DFT results

- FeCr2CSn [P4/mmm]: MACE-MPA-0 (machine-learned potential) ΔHf 0.04 eV per atom
- hcp Mg [P63/mmc]: EAM (force field) bulk modulus 36 GPa; vs lab value: bulk modulus 35 GPa (hcp, 298 K)
- CsTlF3 [Fm-3m, no. 225], +1.6% (110) biaxial strain, out-of-plane dimension fixed: HSE06@PBE calculated lowest direct bandgap 4.013 eV
- KLaZr2O6 [I-42m], +1.2% biaxial strain in the (001) plane: r²SCAN calculated bandgap 4.08 eV
- SrCaZr2O6 [Cmmm, no. 65]: r²SCAN lattice parameter a 8.049 Å, length of lattice vector b 8.118 Å, c lattice constant 4.160 Å, density ρ 4.963 g/cc, mean distance to the closest neighbouring atom 2.179 Å
- TiV2W3N6 [Imm2, no. 44], ε_[001] = -3%, uniaxial: MACE-MPA-0 (machine-learned potential) V/N 9.4 Å^3/atom
- LaYAl2O6 [R32]: PBEsol calculated bandgap 4.55 eV
- NaMgBO3 [C2/c, no. 15]: LAK calculated bandgap 4.75 eV
- dinickel germanide [Pnma, no. 62], (100) plane strained biaxially by -1%: PBE electronic DOS in a window of about ±0.4 eV centered on the Fermi energy 0.472 states/eV per atom, E(ε) − E(0) 1.725 meV/atom, mean in-plane normal stress in the tension-positive convention -2.438 GPa
- cubic lead(II) titanate: PBEsol ΔHf -2.40 eV per atom; vs lab value: PbTiO3 (macedonite, P4mm): formation enthalpy -2.4847 eV/atom (298.15 K)
- chromium sesquiselenide [R-3, no. 148]: HSE06 magnetization M 0.00 μ_B/atom
- Pd4GeSi3 [Pm, no. 6], -3% (010) biaxial strain, out-of-plane dimension fixed: r²SCAN mean distance to the closest neighbouring atom 2.411 Å, shortest Pd–neighbor distance in the first coordination shell 2.396 Å, d_max from Pd to its first coordination shell 2.891 Å
- Pt3NiGe2Si2 [Pm, no. 6], ε_[001] = +2.4%, uniaxial: PET-OMat-S (machine-learned potential) V/N 15.5 Å^3/atom
- gallium monosulfide, free-standing 2D crystal, biaxial in-plane strain ε = +4.8%: HSEsol E_vac − E_VBM 6.64 eV
- MoSeTe, free-standing 2D crystal: PET-OMat-S (machine-learned potential) ΔHf -0.47 eV per atom
- Ag2CuSn [Pmn21, no. 31], -1.5% (001) biaxial strain, out-of-plane dimension fixed: r²SCAN mean distance to the closest neighbouring atom 2.798 Å, shortest Ag–neighbor distance in the first coordination shell 2.790 Å, d_max from Ag to its first coordination shell 2.984 Å
- SnHf5N8 [F-43m, no. 216]: PET-OMat-S (machine-learned potential) Hill-averaged shear modulus GH 85.58 GPa, Hill-averaged Young's modulus 224.4 GPa, elastic stiffness coefficient c11 276.6 GPa, elastic stiffness coefficient c12 158.9 GPa, elastic stiffness coefficient c44 110.0 GPa, polycrystalline Poisson's ratio ν (Hill average) 0.311
- delafossite silver indium oxide: r2SCAN+rVV10 bulk modulus 131 GPa
- MnCoSb4 [P2/m, no. 10]: PET-OMat-S (machine-learned potential) (remark: without LO-TO splitting) ω_max(Γ) 278 cm-1
- Ba2ZrMnO6 [P4/mmm, no. 123]: PBEsol calculated bandgap 0.00 eV
- Ti2GeO6 [C222, no. 21]: r²SCAN (remark: doubtful) conduction-band effective mass 1.64 m_e
- bismuth monotelluride [R-3m, no. 166], (0001) plane strained biaxially by +1.5%: PBEsol (remark: doubtful) E(ε) − E(0) 2.580 meV/atom
- TiSiO4 [Cmmm], +0.75% biaxial strain in the (001) plane: HSEsol calculated bandgap 2.58 eV
- Bi2SSeTe, sheet, -1.5% biaxial strain in its plane: HSE03 (remark: doubtful) E_vac − E_VBM 6.11 eV
- Pb3SnTi2O9 [P4mm, no. 99], (001) plane strained biaxially by -1.5%: HSE03 calculated lowest direct bandgap 3.551 eV
- lead zirconate titanate 50/50 [P4mm, no. 99], (001) plane strained biaxially by -0.5%: LDA directionally averaged hole effective mass (harmonic mean) 0.483 m_e, E(ε) − E(0) 0.488 meV/atom, mean in-plane normal stress in the tension-positive convention -1.044 GPa
- LiRh [P-6m2], -3% biaxial strain in the (0001) plane: PBEsol softest optical mode frequency at q = 0 (negative if unstable) 178.4 cm-1
- cubic double perovskite barium yttrium niobate, shear strain of +3.6% between the [110] and [001] directions: HSE06@PBE calculated bandgap 4.77 eV; vs lab value: unstrained Ba2YNbO6 (Fm-3m): band gap 3.8 eV (powder, diffuse reflectance)
- Y2Cr2Al2O9 [Pbam, no. 55]: PBE+U V/N 12.5 Å^3/atom
- indium(II) sulfide, free-standing 2D crystal: PBE (remark: without LO-TO splitting) ω_max(Γ) 279 cm-1
- Mn3Ni3Ge2 [R-3m, no. 166]: PBE V/N 11.8 Å^3/atom
- Bi3SbSe2Te4, sheet, +0.75% biaxial strain in its plane: RPBE (remark: doubtful) E_vac − E_VBM 5.66 eV